Q: What does DFT (PBE) give for hexagonal TaNb2C3 (No. 187) (at the lattice parameters of TaNb2N3)?
A: The elastic constant C33 is 797.8 GPa and the elastic constant C44 is 72.57 GPa.

Q: What does DFT (PBEsol) give for w-AlN?
A: The elastic constant C33 is 357.3 GPa, the elastic constant C44 is 110.8 GPa, the ν_VRH is 0.253, the Vickers hardness (empirical model) is 18.01 GPa, the longitudinal sound velocity v_l (polycrystalline) is 10.54 km s⁻¹ and the shear sound speed (polycrystalline) is 6.059 km s⁻¹.
Experimentally, it has a C33 of 390 GPa, a C44 of 122.9 GPa (wurtzite), a Poisson's ratio of 0.234 (ceramic, sample density 3.254 g/cm3), a microindentation hardness of 12 GPa (hexagonal), a longitudinal speed of sound of 10400 m/s (single crystal, thickness extensional mode) and a transverse speed of sound of 6.396 km/s (single crystal, average of measured single-crystal elastic constants).

Task: estimate the PBE+D3(BJ) result for trigonal AsI3 (No. 162).
Answer: elastic constant C33 19.43 GPa, elastic constant C44 2.78 GPa, ν_VRH 0.267, longitudinal sound velocity v_l (polycrystalline) 2.080 km s⁻¹, shear sound speed (polycrystalline) 1.173 km s⁻¹ and Θ_D (elastic) 117.0 K

Task: estimate the DFT (PBEsol) result for rhombohedral GaAlN2 (No. 160).
Answer: elastic constant C33 414.3 GPa and elastic constant C44 95.11 GPa

Q: What does DFT (PBEsol) give for rutile NbO2?
A: The elastic constant C33 is 370.9 GPa, the elastic constant C44 is 92.42 GPa, the ν_VRH is 0.326, the longitudinal sound velocity v_l (polycrystalline) is 8.084 km s⁻¹, the shear sound speed (polycrystalline) is 4.104 km s⁻¹ and the Θ_D (elastic) is 604.1 K.
As measured, NbO2 (I41/a) has a Debye temperature of 597 K (from elastic constants, from low-temperature ultrasonic elastic constants). As measured, NbO2 (tetragonal, I41/a) has a Poisson's ratio of 0.319 (296 K, Hill average from single-crystal constants, ultrasonic pulse), a longitudinal speed of sound of 7.832 km/s (296 K, Hill average from single-crystal constants, ultrasonic pulse) and a transverse speed of sound of 4.041 km/s (296 K, Hill average from single-crystal constants, ultrasonic pulse).

Q: What does DFT (PBE) give for hexagonal In2GaAlO6 (No. 187)?
A: The elastic constant C33 is 274.6 GPa, the elastic constant C44 is 97.27 GPa, the ν_VRH is 0.303, the longitudinal sound velocity v_l (polycrystalline) is 6.828 km s⁻¹, the shear sound speed (polycrystalline) is 3.632 km s⁻¹ and the Θ_D (elastic) is 533.6 K.

Task: estimate the DFT (LDA) result for rhombohedral Ga2TeSe (No. 160).
Answer: elastic constant C33 37.13 GPa, elastic constant C44 13.46 GPa and ν_VRH 0.245

Q: What does PBEsol+D3(BJ)+SOC give for tetragonal Al2AsSb (No. 115) (at the lattice parameters of Ga2AsSb)?
A: The elastic constant C33 is 99.05 GPa, the elastic constant C44 is 43.33 GPa, the ν_VRH is 0.295, the longitudinal sound velocity v_l (polycrystalline) is 5.232 km s⁻¹, the shear sound speed (polycrystalline) is 2.821 km s⁻¹ and the Θ_D (elastic) is 321.7 K.

Task: estimate the PBE+D3 result for hexagonal Cs2Se (No. 194).
Answer: elastic constant C33 21.31 GPa and elastic constant C44 9.70 GPa

Task: estimate the DFT (PBE) result for h-WO3 (No. 191).
Answer: elastic constant C33 559.2 GPa and elastic constant C44 59.06 GPa

Q: What does DFT (PBE) give for tetragonal Be3CdO4 (No. 121) (at the lattice parameters of Be3ZnO4)?
A: The elastic constant C33 is 281.7 GPa, the elastic constant C44 is 97.05 GPa, the ν_VRH is 0.349, the longitudinal sound velocity v_l (polycrystalline) is 8.222 km s⁻¹, the shear sound speed (polycrystalline) is 3.960 km s⁻¹ and the Θ_D (elastic) is 658.7 K.

Q: What does BLYP give for stishovite (SiO2)?
A: The elastic constant C33 is 643.2 GPa, the elastic constant C44 is 219.2 GPa, the ν_VRH is 0.198, the longitudinal sound velocity v_l (polycrystalline) is 11.15 km s⁻¹, the shear sound speed (polycrystalline) is 6.839 km s⁻¹ and the Θ_D (elastic) is 1109 K.
In experiments on it, the C33 is 776 GPa (stishovite (rutile structure), 298 K), the C44 is 252 GPa (stishovite (rutile structure), 298 K), the Poisson's ratio is 0.204 (ultrasonic sound velocities), the longitudinal speed of sound is 11.92 km/s (stishovite, 300 K), the transverse speed of sound is 7.405 km/s (stishovite, single crystal, 298 K, Hill average from single-crystal constants, Brillouin scattering) and the Debye temperature is 1183 K (single crystal, from elastic constants, mean sound speed from measured single-crystal elastic constants).